orthorhombic CsSiB3O7 (Pna21) by r²SCAN => cell volume per atom 13.5 Å^3/atom; vs measured: volume 13.35 Å³/atom (293 K, diffraction)
rhombohedral KNa2InF6 (R3) by r²SCAN => cell volume per atom 15.4 Å^3/atom